Simulation summary

MS-PBEl predicts that RbCrS₂ [R3m] (ε_biax = -2% in the (10-10) plane) has a volume of 22 Å3/atom.
PBEsol gives SrSe₃ [Pc] a volume of 27 Å3/atom.
r2SCAN gives rhombohedral Bi [R-3m] (+0.8% biaxial strain in the (11-20) plane) a volume of 37 Å3/atom. In experiments on unstrained Bi (R-3m), the volume is 35.39 Å³/atom (diffraction).
LDA predicts that PbCdSn₂Te₄ [P2/m] has a volume of 30 Å3/atom.
r2SCAN gives Mg2ZnCd3Se2Te4 [C2] a volume of 31 Å3/atom.
EAM (force field) gives WMo3 [P4/nmm] a volume of 16 Å3/atom.
HSE06 gives B2Al2PSb2As [C2] a volume of 20 Å3/atom.
MACE-MPA-0 (machine-learned potential) gives InZrTe [P4/nmm] (remark: doubtful: it relaxed to a cell whose proportions differ from the given one's by over 8%) a volume of 28 Å3/atom.